Ca₂Ga (C2/m, no. 12) was studied in r2SCAN, where its spin polarisation of the current, negative for the minority spin equals 0.00 %, its lowest plasma frequency of any direction equals 2.21 eV, its highest plasma frequency of any direction equals 3.14 eV, its resistivity times mean free path equals 27.8 10⁻¹⁶ Ω m², its resistivity times mean free path, along the best axis equals 20.3 10⁻¹⁶ Ω m² and its resistivity times mean free path, along the worst axis equals 34.2 10⁻¹⁶ Ω m².
Within PBEsol, Ca₂Co₄Ge₃P (P4mm, no. 99) is found to have a shear modulus of 66 GPa and a Young's modulus of 164 GPa.
Within r2SCAN, Ti₃NbC₄ (Pm-3m, no. 221) (spin-orbit: if heavy) is found to have a phonon-limited resistivity at 300 K along the best direction in r2SCAN, with any correction for spin-orbit coupling of 15.95 μΩ cm, a ratio of the highest to the lowest resistivity by direction in r2SCAN, with any correction for spin-orbit coupling of 1.00, a phonon-limited resistivity at 77 K by Ziman's formula in r2SCAN, with any correction for spin-orbit coupling of 0.87 μΩ cm, a rise of the phonon-limited resistivity with temperature at 300 K in r2SCAN, with any correction for spin-orbit coupling of 0.502 % per K, a Drude lifetime of the electrons at 300 K of 11.9 fs and a plasma energy in r2SCAN of 5.08 eV.
Cu₂AlBS₄ (I-4, no. 82) was studied in Boltzmann equation in r2SCAN+rVV10, where its share of the lattice thermal conductivity that is tunnelling between modes at 300 K by the Boltzmann equation in r2SCAN equals 1.78 %, its ratio of the best direction's lattice thermal conductivity to the worst's at 300 K by the Boltzmann equation in r2SCAN equals 1.14, its lattice thermal conductivity in its worst direction at 300 K by the Boltzmann equation in r2SCAN equals 7.31 W/(m K), its mean width of the phonons, as a share of their frequency, at 300 K by the Boltzmann equation in r2SCAN equals 1.81 % and its mean lattice thermal conductivity in r2SCAN with dispersion forces at 300 K equals 7.7 W/(m K).
Within r2SCAN+rVV10, the (02-21) surface plane of In₃AsS₃ (R3m, no. 160) is found to have a surface energy of 0.38 J/m2.
PdTeSe (P-3m1, no. 164) was studied in rev-vdW-DF2, where its volume equals 22.4 Å³/atom.
GdVO₄ (I4₁/amd, no. 141) (temperature: 300) was studied in HSE06 (remark: without scattering by spins), where its lattice thermal conductivity in its best direction at 300 K by the Boltzmann equation in HSE06 equals 8.94 W/(m K), its mean lattice thermal conductivity with one isotope of each element at 300 K by the Boltzmann equation in HSE06 equals 7.73 W/(m K), its lattice thermal conductivity along a at 300 K by the Boltzmann equation in HSE06 equals 7.07 W/(m K), its lattice thermal conductivity along b at 300 K by the Boltzmann equation in HSE06 equals 7.07 W/(m K) and its lattice thermal conductivity along c at 300 K by the Boltzmann equation in HSE06 equals 8.94 W/(m K). In experiments on GdVO4 (I41/amd), the thermal conductivity is 8.5 W/(m K) (in the basal plane, 295 K, quasi-one-dimensional flash method) and the thermal conductivity is 12.3 W/(m K) (zircon, single crystal, along c, 300 K, undoped).
Within r2SCAN, the (100) surface of NiIrP (F-43m) (no spin) is found to have a work function of 5.17 eV.
Ag₂CdSiTeS₃ (Cm, no. 8) was studied in phonons at Γ and the response to a field (r2SCAN), where its static permittivity, as AMSET was given it equals 9.9 and its polar phonon's effective energy equals 26 meV.
Nd₂Mg (Cmcm, no. 63) was studied in r2SCAN, where its ratio of the second-greatest to the greatest of the three principal plasma energies equals 0.81, its share of sunlight that a flat surface absorbs equals 38 %, its transmittance of daylight through a film 200 nm thick equals 0.00 %, its plasmonic quality −ε1/ε2 at 555 nm equals 0.33, its reflectance at 555 nm equals 59 % and its contrast of the reflectance between polarisations at 555 nm equals 9 points.
LaScS₃ (Pnma, no. 62) was studied in DD-r2SCANH with spin-orbit coupling, where its excess of the least direct gap over the band gap by DD-r2SCANH equals 0.00 eV.
The (21-30) surface plane of Nb₂Mn₃Al (P6₃/mmc, no. 194) was studied in r2SCAN, where its work function equals 4.00 eV.
Within r2SCAN, BaCuTe₂ (P2₁/c, no. 14) is found to have a net moment of 0.00 μB/atom.
TaMn₃Pd₁₂ (P4/mmm, no. 123) was studied in r2SCAN, where its energy of formation equals -0.41 eV/atom.
LiCrBr₄ (P2/c, no. 13) (temperature: 300) was studied in r2SCAN+rVV10 (remark: without scattering by spins), where its lattice thermal conductivity in its best direction at 300 K by the Boltzmann equation in r2SCAN equals 3.63 W/(m K), its mean lattice thermal conductivity with one isotope of each element at 300 K by the Boltzmann equation in r2SCAN equals 2.16 W/(m K), its lattice thermal conductivity along a at 300 K by the Boltzmann equation in r2SCAN equals 0.71 W/(m K), its lattice thermal conductivity along b at 300 K by the Boltzmann equation in r2SCAN equals 2.11 W/(m K) and its lattice thermal conductivity along c at 300 K by the Boltzmann equation in r2SCAN equals 3.63 W/(m K).
AlGeSe₃ (P-31m, no. 162) was studied in HSE06, where its calculated least direct gap equals 2.54 eV.